Calculated properties

Formula	Space group	System	Method	Remark	Result	experiment
OsSn2	I4/mcm	+1.5% uniaxial strain along [100]	PBEsol	-	volume per atom 20 Å3/atom	-
tetragonal ordered RhIn0.2Al0.8	P4/mmm	-	r2SCAN	-	formation enthalpy -1.0 eV/atom	-
tetragonal Hg2MgSTe2	I-4m2	-	PET-MAD-S 1.6 (machine-learned potential)	without LO-TO splitting	highest-frequency Γ mode without LO–TO splitting 275 cm^-1	-
Pb2FeSbO6	Fm-3m	-	MS1	not the ground state; doubtful: the cell isn't fully relaxed	net magnetic moment μ 0.5 μ_B/atom	-
Nb2Mn3Au	P63/mmc	-	PBEsol	-	C33 398.0 GPa; C44 91.59 GPa; Poisson's ratio νH in the Hill approximation 0.315; polycrystalline P-wave velocity 5.941 km/s; S-wave velocity of the polycrystalline material 3.090 km/s; Debye temperature from elastic constants 429.6 K	-
L12 TiIr3	Pm-3m	at 2 GPa	PET-OMat-S (machine-learned potential)	-	volume per atom 14 Å3/atom	TiIr3 (Pm-3m) at ambient pressure: volume = 14.36 Å³/atom (diffraction)
hexagonal Hf3Pd2Pb3	P-62m	-	PET-MAD-S 1.6 (machine-learned potential)	-	C44 26.69 GPa; Poisson's ratio νH in the Hill approximation 0.355; polycrystalline P-wave velocity 3.339 km/s; S-wave velocity of the polycrystalline material 1.583 km/s; Debye temperature from elastic constants 191.3 K	-
Pb7S3SeTe3	R3m	-3% biaxial strain in the (10-10) plane	r2SCAN	-	c-axis lattice parameter 73.31 Å; crystal density 8.104 g/cm^3; avg. NN distance rNN 3.042 Å; d_min(S–first shell) 2.937 Å; maximum distance from S to its first-shell neighbors 3.082 Å; ε⊥ (normal to the (10-10) plane) 2.847 %	-